## V2NPO [P2/m, #10]
PET-OMAD-S (machine-learned potential) results
remark: without LO-TO splitting
ω_max(Γ): 776 cm^-1

## CrTaNbC3 [I4mm]
SevenNet-l3i5 (machine-learned potential) results
remark: without LO-TO splitting
ω_max(Γ): 765 cm^-1

## t-ZrO2, pressure: 8 GPa
DFT-PBEsol results
remark: without LO-TO splitting
ω_max(Γ): 678 cm^-1
observed: ZrO2 (tetragonal, P42/nmc) at ambient pressure: highest zone-centre phonon 648 cm⁻¹ (powder, Raman spectroscopy)

## W2MoSi6 [C222], -1.5% uniaxial strain along [001]
DFT-PBEsol results
remark: without LO-TO splitting
ω_max(Γ): 440 cm^-1

## wurtzite ZnTe [P63mc]
DFT-PBE results
remark: without LO-TO splitting
ω_max(Γ): 171 cm^-1
observed: ZnTe (zinc blende, F-43m): highest zone-centre phonon 177 cm⁻¹ (single crystal, 300 K, off-resonance Raman)

## CrFePt2Ni4 [Pmmm]
PET-OMat-S (machine-learned potential) results
remark: without LO-TO splitting
ω_max(Γ): 255 cm^-1

## ScInSi2O7 [C2, #5]
MACE-MPA-0 (machine-learned potential) results
remark: without LO-TO splitting
ω_max(Γ): 1083 cm^-1

## fluorite-type SnO2 [Fm-3m, #225]
DFT-PBEsol results
remark: without LO-TO splitting
ω_max(Γ): 517 cm^-1
observed: SnO2 (rutile, P42/mnm): highest zone-centre phonon 782 cm⁻¹ (single crystal, B2g, Raman active)